Calculated properties

Compound	Symmetry	Case	Method	Remark	Result	measured
ordered Mg0.25Zn0.75Pt	I4/mmm	ε_biax = -2.4% in the (100) plane	GGA-PBEsol	-	average volume per atom 14.0 Å³ per atom	-
Ge4NiRuY2	Amm2	-	GGA-PBEsol	-	lowest ω_opt(Γ) (< 0 if imaginary) 38.54 cm⁻¹	-
Cl3GeRb	Cmcm	-	HSE	-	average volume per atom 28.4 Å³ per atom	Cl3GeRb (P21/m): volume = 30.86 Å³/atom (diffraction)
TlSe-type InTe	-	ε_biax = -0.8% in the (100) plane	r2SCANh	-	average volume per atom 32.9 Å³ per atom	unstrained InTe (Fm-3m): volume = 29.22 Å³/atom (diffraction)
Ru4Ti5W	P4/mmm	-	LDA	-	electronic density of states near the Fermi level (within about 0.2 eV) 0.508 states/eV per atom	-
Ga2InS4	Pm	-	SCAN+rVV10	doubtful: it includes the strain energy of another functional's geometry	E_f -0.66 eV per atom	-
Fe4Pt4Ni	I4/mmm	-	HSE	-	magnetic moment 1.73 μB/atom	-
O6PbTa2	P4/mmm	-	MACE-MPA-0 (machine-learned potential)	-	lowest ω_opt(Γ) (< 0 if imaginary) -60.51 cm⁻¹	-